Computed values

Ba4Ta2O9 [P63/m] was studied in PBE0@PBE, where its calculated maximum gap around the Fermi energy equals 6.497 eV and its calculated E_gap (HOMO-LUMO) equals 6.497 eV. Within r2SCAN+D3(BJ), N_S (site 2 of 3) in SnSSe [P3m1] (substitution level 1/12) (remark: doubtful) is found to have a calculated maximum gap around the Fermi energy of 0.488 eV. When SnSSe (alloy, P-3m1) is measured, the band gap is 1.59 eV (nanostructure, diffuse reflectance).